| Formula | Space group | Case | Method | Remark | Result | lab value |
|---|---|---|---|---|---|---|
| RhCo₄Ni | Cm | +1% (001) biaxial strain | GGA-PBE | - | first-shell Ni bond distance (max.) 2.605 Å; strain perpendicular to the (001) plane -0.941 % | - |
| La₂FeTiS₆ | Fm3̄m | - | MACE-MPA-0 (machine-learned potential) | - | enthalpy of formation -1.31 eV atom⁻¹ | - |
| VTe₂ | - | 2D slab | RPBE | - | magnetic moment 0.33 Bohr magnetons per atom | - |
| Pb3SiGe4 | P3m1 | - | PBE+rVV10L | - | density of states N(E) averaged over approximately EF ± 0.2 eV 0.153 states/eV per atom | - |
| Ga4PAsSb2 | Cm | +1.6% biaxial strain in the (001) plane | HSE | - | calculated Eg 0.96 eV | - |
| In₅NSb₄ | R3m | - | GGA-PBE | - | enthalpy of formation 0.13 eV atom⁻¹ | - |
| Ga2AlInAs3Sb | Pmm2 | -4.5% biaxial strain in the (010) plane | MACE-MPA-0 (machine-learned potential) | - | cell volume per atom 25.0 Å³ per atom | - |
| Pb₇S₄Se₃ | R3m | - | PET-OMat-S (machine-learned potential) | - | enthalpy of formation -0.56 eV atom⁻¹ | - |
| TiZr₃O₈ | I4/mmm | constrained to the HfZr₃O₈ lattice | GGA-PBE | doubtful | average electron effective mass 1.83 mₑ | - |
| ZnCd2Hg3S3Te3 | Cm | +1% biaxial strain in the (001) plane | r²SCAN | - | first-shell Te bond distance (max.) 2.832 Å; strain perpendicular to the (001) plane -0.788 % | - |
| alpha-AlF₃ | R3̄c | - | GGA-PBE | without LO-TO splitting | ω_max(Γ) 686 cm-1 | - |
| BP | F4̄3m | constrained to the BAs lattice | HSE06@PBE | - | calculated Eg^dir 4.080 eV | BP (F-43m): smallest direct gap 4.25 eV (film, photo- and electroreflectance) |
| Ba3Ti2SnO9 | Cmm2 | +2.4% uniaxial strain along [010] | GGA-PBEsol | - | cell volume per atom 13.4 Å³ per atom | - |
| HgZn₅Te₆ | Pm | - | PET-OMat-S (machine-learned potential) | - | arithmetic mean of the Voigt and Reuss shear moduli 18.68 GPa; Young's modulus (Voigt–Reuss–Hill average) 48.60 GPa; VRH Poisson's ratio 0.301; longitudinal wave velocity of the polycrystalline aggregate 3.354 km s⁻¹; transverse elastic wave velocity in the polycrystal 1.790 km s⁻¹; Debye temperature from elastic constants 190.1 K | - |
| AgCu₃O₂ | R3̄m | - | GGA-PBE | - | frequency of the lowest Γ-point optical mode (negative values denote imaginary frequencies) 82.09 cm-1 | - |
| AgBiO2 | P4mm | at 6 GPa | r²SCAN | - | calculated Eg^dir 0.852 eV | - |